| Formula | Symmetry | Case | Method | Remark | Result | measured |
|---|---|---|---|---|---|---|
| C<sub>7</sub>H<sub>3</sub>ClN<sub>2</sub>O<sub>2</sub> | P-1, #2 | at 4.5 GPa | r2SCAN+D3(BJ) | - | average volume per atom 10 Å³/atom | C7H3ClN2O2 (P-1) at ambient pressure: volume 12.91 Å³/atom (294 K, diffraction) |
| ZrNbSe4 | P2/m | -1.5% uniaxial strain along [001] | r2SCAN+rVV10 | - | longest Zr–X distance (X = first-shell neighbor) 2.673 angstrom; average transverse strain 0.300 % | - |
| V<sub>2</sub>AgScO<sub>7</sub> | C2, #5 | -2.4% uniaxial strain along [100] | HSE | - | longest Ag–X distance (X = first-shell neighbor) 2.389 angstrom; average transverse strain 0.922 % | - |
| CO<sub>2</sub> | Pbcn, #60 | at 2 GPa | r2SCAN+D3(BJ) | doubtful | m<sub>h</sub>* (harmonic average over directions) 2.499 m₀ | - |
| Cu<sub>2</sub>PtMn | P4/mmm, #123 | - | LDA | - | m<sub>L</sub> (most magnetic element) 0.020 Bohr magnetons | - |
| SiC | P4122 | - | r²SCAN | - | calculated density 2.997 g/cm3; mean distance to the closest neighbouring atom 1.827 angstrom; cell parameter a 4.514 angstrom; unit-cell edge length c 4.362 angstrom; avg. NN distance at the C site (4 neighbors) 1.827 angstrom | SiC (hexagonal, P63mc): density 3.2 g/cm³ (300 K) |
| Co3Pd | P-6m2 | - | mBEEF | - | density of electronic states g(E) within roughly 0.2 eV on either side of the Fermi level 0.726 states/eV per atom; mean Fermi velocity ⟨v<sub>F</sub>⟩ 3.868 10⁵ m/s; spin polarisation near the Fermi level -61.54 %; largest atomic spin magnetic moment 1.886 Bohr magnetons | - |
| In<sub>2</sub>MgSe<sub>2</sub>Te<sub>2</sub> | C2, #5 | - | GGA-PBEsol | - | electron band mass 0.13 m₀ | - |
| C8H8BrNO2 | P21 | +2.25% shear strain between [100] and [010] | r2SCAN+D3(BJ) | - | strain energy 0.100 meV per atom; tangential stress 0.125 GPa | - |
| NbCaBa<sub>2</sub>Se<sub>6</sub> | C2/m, #12 | - | r²SCAN | - | average volume per atom 29 Å³/atom | - |
| double perovskite NbLa<sub>2</sub>LiO<sub>6</sub> | - | - | r²SCAN | - | calculated bandgap 3.9 eV | - |
| Cu<sub>5</sub>AuAg<sub>2</sub> | Amm2, #38 | at 5 GPa | GGA-PBEsol | - | average volume per atom 13 Å³/atom | - |
| GaCr<sub>2</sub>N | R-3m, #166 | - | GGA-PBEsol | - | net spin moment 0.2 μ_B/atom | - |
| Pt<sub>4</sub>Nb<sub>3</sub>TaSi<sub>4</sub> | Pm, #6 | - | GGA-PBEsol | - | density of electronic states g(E) within roughly 0.4 eV on either side of the Fermi level 0.568 states/eV per atom | - |
| ordered SnS<sub>1.2</sub>Te<sub>0.8</sub> | P3m1, #156 | +1.6% biaxial strain in the (0001) plane | rev-vdW-DF2 | - | density of electronic states g(E) within roughly 0.4 eV on either side of the Fermi level 0.388 states/eV per atom; mean biaxial stress (tension positive) 1.276 GPa | - |
| PdTiGe | P-6m2, #187 | - | LDA | - | average volume per atom 15 Å³/atom | PdTiGe (P-62m): volume 15.52 Å³/atom (293 K, diffraction) |
| HoSCl | Pmmn, #59 | at 2 GPa | rev-vdW-DF2 | - | average volume per atom 25 Å³/atom | - |
| C6H14P4O4Te2 | P-1 | +2.4% biaxial strain in the (001) plane | rVV10 | - | electron band mass 0.98 m₀ | - |
| ordered Sn<sub>0.6</sub>Si<sub>0.4</sub> | R-3m, #166 | at 1.5 GPa | optPBE-vdW | - | average volume per atom 29 Å³/atom | - |
| willemite-type Zn<sub>2</sub>GeO<sub>4</sub> | - | -3% uniaxial strain along [0001] | r2SCAN+D3(BJ) | - | strain energy 6.341 meV per atom; uniaxial stress σ (positive in tension) -5.112 GPa | - |
| AlScMgTe<sub>4</sub> | I-4, #82 | +0.5% uniaxial strain along [110] | TASK | - | calculated minimum direct band gap 2.667 eV | - |
| NiW<sub>4</sub> | I4/m, #87 | -3% biaxial strain in the (001) plane | r²SCAN | - | out-of-plane strain normal to (001) 4.186 % | - |
| GaAgBa<sub>4</sub>O<sub>6</sub> | Cmcm, #63 | at 20 GPa | GGA-PBEsol | - | average volume per atom 15 Å³/atom | - |
| Cu<sub>2</sub>Co<sub>5</sub> | Immm, #71 | - | HSE | - | net spin moment 1.4 μ_B/atom | - |
| okayamalite (Ca<sub>2</sub>B<sub>2</sub>SiO<sub>7</sub>) | - | +2% uniaxial strain along [100] | GLLB-SC | doubtful | m<sub>h</sub>* (harmonic average over directions) 6.734 m₀ | - |
| Al<sub>2</sub>GaIn<sub>3</sub>Sb<sub>5</sub>P | Cm, #8 | - | LAK | - | onset of the high-absorption region (α ≥ 10/μm) 1.704 eV; reflectance R at λ = 589 nm 40.56 %; index of refraction at 589 nm 4.188; imaginary refractive index (589 nm) 1.125; index of refraction at 193 nm 0.871; imaginary refractive index (193 nm) 2.192 | - |
| AgNb<sub>5</sub> | Cmmm, #65 | +1.6% uniaxial strain along [001] | TASK | - | density of electronic states g(E) within roughly 0.2 eV on either side of the Fermi level 0.851 states/eV per atom | - |
| GaNi<sub>5</sub>Si | P4/mmm, #123 | - | GGA-PBEsol | - | formation enthalpy -0.4 eV per atom | - |
| fluorite-type PbO<sub>2</sub> | - | - | SCAN | - | calculated bandgap 0.0 eV | PbO2 (β, P42/mnm): optical gap 1.7 eV |
| Mg<sub>6</sub>FeGe<sub>2</sub> | P-62m, #189 | -4.5% biaxial strain in the (11-20) plane, other dimensions held | HSE03 | - | net spin moment 0.3 μ_B/atom | - |
| tetragonal Nb<sub>5</sub>Ge<sub>3</sub> | - | at 15 GPa | HSE | - | density of electronic states g(E) within roughly 0.4 eV on either side of the Fermi level 0.323 states/eV per atom | - |
| HfMoTiO<sub>9</sub> | P4mm, #99 | - | HISS | doubtful: the cell isn't fully relaxed | net spin moment 0.3 μ_B/atom | - |